DFT results

## LiNbO3-type MgTiO3 (R3c)
DFT-PBEsol results
B_0: 172 GPa
measured: MgTiO3 (R-3): bulk modulus = 161 GPa (single crystal, high-pressure single-crystal X-ray diffraction)

## Mg3ZrRh4 (R-3m)
DFT-PBEsol results
B_0: 143 GPa

## KAgAu2Se2 (C2/m)
DFT-PBEsol results
B_0: 17 GPa

## Al3GaPAsSb2 (Amm2)
DFT-PBEsol results
B_0: 63 GPa

## KHSe (R3m)
optPBE-vdW results
B_0: 14 GPa

## TiCu2Al2 (I4/mmm)
DFT-PBEsol results
B_0: 124 GPa

## AlNb2MoW2 (C2/m)
DFT-PBEsol results
B_0: 225 GPa

## Sn3SSe5 (R3)
rVV10 results
B_0: 35 GPa